Computed values

According to HSE06@PBE, BaK2MgO8P2 (P-3m1) has a theoretical minimum direct energy gap of 7.488 eV. At the LDA level, alpha-lithium metaaluminate shows a theoretical minimum direct energy gap of 6.946 eV. At the optB88-vdW level, CaSrZr2O6 (P4/mmm) (at 10 GPa) shows a theoretical minimum direct energy gap of 3.644 eV. At the GW (G0W0@PBE) level, Cu2AlGaO4 (P-3m1) shows a theoretical minimum direct energy gap of 2.997 eV. According to BLYP, K2Na2OI2 (I4/mmm) (+3.6% shear strain between [100] and [001]) has a theoretical minimum direct energy gap of 1.571 eV. At the AM05 level, Cs2PbSnCl6 (P4/m) (-3% uniaxial strain along [110]) shows a theoretical minimum direct energy gap of 1.335 eV. According to HSE06@PBE, γ-NOTa has a theoretical minimum direct energy gap of 3.788 eV. In the lab, it shows a smallest direct gap of 2.59 eV (powder, optical). At the r2SCAN level, a sheet of Ga3Se2S shows a theoretical minimum direct energy gap of 2.631 eV. At the PBEsol level, MgCdSn2O6 (R3) (+1.5% biaxial strain in the (11-20) plane, other dimensions held) shows a theoretical minimum direct energy gap of 1.395 eV. According to HSE06, Sc4In3N7 (C2/m) (-1% uniaxial strain along [010]) has a theoretical minimum direct energy gap of 2.902 eV. According to HSE06@PBE, Al6As5P (Pm) ((001) plane strained biaxially by -1.5%) has a theoretical minimum direct energy gap of 1.963 eV. According to HSE06, 2H-CuO2Sc (P63/mmc) ((0001) plane strained biaxially by -1.6%) (remark: doubtful: the step to a band edge, which was taken from another method's bands, may not hold here) has a theoretical minimum direct energy gap of 3.840 eV. When unstrained CuO2Sc (3-layer polytype, R-3m) is measured, the optical gap is 3.88 eV (powder, UV-vis absorption spectra). At the r2SCAN+rVV10 level, H12N6O4Pt (C2/m) (remark: doubtful: the cells may be in different spin or electronic states, so their differences needn't come from the stated change) shows a theoretical minimum direct energy gap of 0.333 eV. At the GW (G0W0@PBEsol) level, cubic BZO (Pm-3m) ((001) plane strained biaxially by -3%) shows a theoretical minimum direct energy gap of 4.896 eV. In the lab, unstrained BaZrO3 (cubic perovskite, Pm-3m) shows a smallest direct gap of 4.86 eV (UV-visible transmittance). At the PBEsol level, CdMg3S3Se3Zn2 (P31m) (+1.2% strain applied along the [0001] axis) shows a theoretical minimum direct energy gap of 1.688 eV. At the PBE0@PBE level, willemite-II Si3N4 (I-43d) (+1.5% biaxial strain in the (111) plane) shows a theoretical minimum direct energy gap of 6.199 eV. As measured, unstrained Si3N4 (Fd-3m) has a band gap of 5.05 eV. At the PBE0@PBE level, a sheet of SnGeS2 shows a theoretical minimum direct energy gap of 2.571 eV. According to LDA, 1T-tin(IV) sulfide has a theoretical minimum direct energy gap of 1.125 eV. When SnS2 (P-3m1) is measured, the smallest direct gap is 2.88 eV (CdI2 type, single crystal, forbidden direct transitions, optical absorption). According to HSE06@PBE, stannic oxide (P42/nmc) has a theoretical minimum direct energy gap of 2.621 eV. When SnO2 (rutile, P42/mnm) is measured, the band gap is 3.5 eV. According to GW (G0W0@PBE), ordered Mg0.5Zn0.5Te (R3m) has a theoretical minimum direct energy gap of 2.415 eV. At the r2SCAN level, PbAl2TiO6 (R32) (at 6 GPa) shows a theoretical minimum direct energy gap of 1.198 eV. At the HSE06@PBE level, Ge2NCl (Pmn21) shows a theoretical minimum direct energy gap of 1.528 eV. At the HSE06@PBE level, ordered W0.5Mo0.5O3 (Fm-3m) (remark: doubtful: the smearing may have much effect on the result) shows a theoretical minimum direct energy gap of 1.797 eV. According to PBE0, BaHf2O6Pb (P4/mmm) (P = 5 GPa) has a theoretical minimum direct energy gap of 5.572 eV.